{"formula": "ScGe2SbS5", "sg": "P3m1, no. 156", "xc": "LDA", "computed band gap [eV]": 0.7}
{"formula": "rutile titanium(IV) oxide", "case": "+0.75% (001) biaxial strain", "measured": "unstrained TiO2 (P42/mnm): volume 10.38 Å³/atom (diffraction)", "xc": "GFN1-xTB (tight binding)", "volume [Å³/atom]": 9}
{"formula": "NiPt2CoGe4", "sg": "Pm, no. 6", "case": "uniaxial strain ∥ [100]: +0.8%", "xc": "r2SCAN", "volume [Å³/atom]": 15}
{"formula": "antifluorite dilithium oxide", "measured": "volume 8.18 Å³/atom (diffraction)", "xc": "PET-OMAD-S+D3(BJ) (machine-learned potential)", "volume [Å³/atom]": 8}